Computed values

* Ga6AlN2As5 (Cm): DFT-r2SCAN mean electron effective mass 0.07 m_e
* HgZnSe2 (Ima2): DFT-PBEsol formation energy -0.41 eV/atom
* La2Pt3Ag3 (Amm2): DFT-r2SCAN density 11.54 g/cm³, mean distance to the nearest neighbour 2.872 Å, lattice constant a 4.594 Å, lattice constant b 5.844 Å, lattice constant c 12.72 Å, mean distance from the Ag site to its first shell of neighbours 2.933 Å
* NaCl-type InSb: SevenNet-0 (machine-learned potential) (remark: without LO-TO splitting) highest zone-center phonon frequency 49 cm-1; vs observed: InSb (zincblende, F-43m): highest zone-centre phonon 179.6 cm⁻¹ (300 K, polarized micro-Raman)
* SnSiC3 (R3m): rSCAN density of states within about 0.2 eV of the Fermi level 0.125 states/eV per atom
* Ge2BiSbSe6 (Cm): PET-MAD-S 1.6 (machine-learned potential) bulk modulus 40 GPa
* CsTlIn2ICl3 (Pm): PET-OMat-S (machine-learned potential) (remark: doubtful: it relaxed to a cell whose proportions differ from the given one's by over 8%) volume 41.5 Å³/atom
* Cd2La3YO8 (Amm2): WC (remark: doubtful: it includes the strain energy of another functional's geometry) formation energy -2.63 eV/atom
* La4Sn2O (I4/mmm): DFT-r2SCAN (remark: doubtful: the average over energy may be far from the value at the Fermi level itself, and can even change the other way) density of states within about 0.2 eV of the Fermi level 1.154 states/eV per atom
* C4H12F4O2Te2Pb2 (P-1), external pressure of 4.5 GPa: rVV10 hole mass (harmonic mean over directions) 1.683 m_e
* Gd2C (R-3m), ε = -3% along [0001], all other strain components zero: DFT-PBEsol density of states within about 0.2 eV of the Fermi level 0.622 states/eV per atom, mean Fermi velocity 2.974 10⁵ m/s, spin polarisation near the Fermi level -6.75 %, largest spin moment on one atom 7.085 μB, energy relative to the unstrained cell 4.356 meV/atom, uniaxial stress, positive in tension -2.340 GPa
* SiC2N4 (Pn-3m), +2.4% biaxial strain in the (111) plane: evGW@r2SCAN calculated smallest direct gap 7.327 eV, median energy of the optical transitions 10.90 eV
* BeHg3S4 (P-43m), external pressure of 0.5 GPa: DSH onset of strong absorption (10 per μm) 2.749 eV, reflectance at 589 nm 24.25 %, refractive index at 589 nm 2.913, extinction coefficient at 589 nm 0.263, refractive index at 193 nm 2.722, extinction coefficient at 193 nm 1.143
* PdNiIn4 (P4/mmm), at the lattice parameters of PdAuIn4: HSE12s+SOC calculated band gap 0.00 eV
* HfSn4Se10 (P-3m1), +1.5% isotropic strain within the (0001) plane: rev-vdW-DF2 (remark: doubtful: the gap is so narrow that the bands may be inverted) mean electron effective mass 0.39 m_e
* Li2CaPH (Cmcm): SevenNet-0 (machine-learned potential) shear modulus (Hill average) 31.32 GPa, Young's modulus (Hill average) 77.17 GPa, Poisson's ratio (Hill average) 0.232, longitudinal speed of sound in a polycrystal 6.986 km/s, transverse speed of sound in a polycrystal 4.126 km/s, elastic Debye temperature 545.7 K
* MnCoPd2 (C2/m), on the lattice of MnCoNi2: DFT-PBEsol (remark: doubtful) mean distance to the nearest neighbour 2.456 Å, mean distance from the Pd site to its 12 nearest neighbours 2.479 Å
* C3H20Cl2N2O5Pt (P-1), external pressure of 0.5 GPa: DD-r2SCANH calculated smallest direct gap 5.712 eV
* HfGeO4 (C2/m): DFT-r2SCAN onset of strong absorption (10 per μm) 5.404 eV, reflectance at 589 nm 10.31 %, refractive index at 589 nm 1.946, extinction coefficient at 589 nm 0.000, refractive index at 193 nm 2.506, extinction coefficient at 193 nm 0.418
* Hf3MoSe6 (R-3): SevenNet-l3i5 (machine-learned potential) formation energy -1.09 eV/atom
* Fe2Cr3O12 (P2_1/c): r2SCAN+rVV10 (remark: not the ground state) formation energy -1.74 eV/atom
* BiTe2Cl4 (P-1), at the lattice parameters of BiTe2Br4: HSE06+D3 calculated band gap 1.87 eV
* Hf6CN2 (P-31m), -1.5% biaxial strain in the (10-10) plane, other dimensions held: DFT-HSE06 calculated band gap 0.00 eV
* V2NbGa2 (P4/mbm): LAK density of states within about 0.2 eV of the Fermi level 0.453 states/eV per atom